Computed values

Formula  Symmetry  System  Functional  Calculated min. direct gap [eV]  expt.
monoclinic Cu2SiS3  Cc  +3% biaxial strain in the (001) plane, other dimensions held  HSE06 hybrid DFT  2.270  unstrained Cu2SiS3 (Cc): band gap 2.56 eV (powder)
K2Ag2ThS4  C2/m  -  B3PW91  2.862  -